compound & symmetry & theory & remark & bulk elastic modulus [GPa] & experiment \\
\hline
CdGaAlSe3Te & P1 & hybrid DFT (HSE06) & doubtful: the result may have an error that comes from the set-up or the analysis & 45 & - \\
BaBi & P$\bar{6}$m2, no. 187 & DFT (PBEsol) & - & 28 & - \\
CaRh$_{3}$Ga$_{2}$ & P6/mmm, no. 191 & hybrid DFT (HSE06) & - & 137 & - \\
MgMn$_{2}$SeTe$_{2}$ & Immm, no. 71 & SevenNet-0 (machine-learned potential) & not the ground state & 44 & - \\
Ba2SrCaS4 & P2/m & DFT (r2SCAN) & - & 50 & - \\
C$_{6}$Cl$_{6}$ (hexachlorobenzene) & P2$_{1}$/c, no. 14 & rVV10 & - & 15 & bulk modulus 8.4 GPa (experimental value quoted from Vaidya and Kennedy 1971) \\
Ca$_{4}$SbAsBr$_{2}$ & I$\bar{4}$m2, no. 119 & PET-OMat-S (machine-learned potential) & - & 26 & - \\
Pd$_{5}$Cu & P4/mmm, no. 123 & DFT (PBEsol) & - & 199 & - \\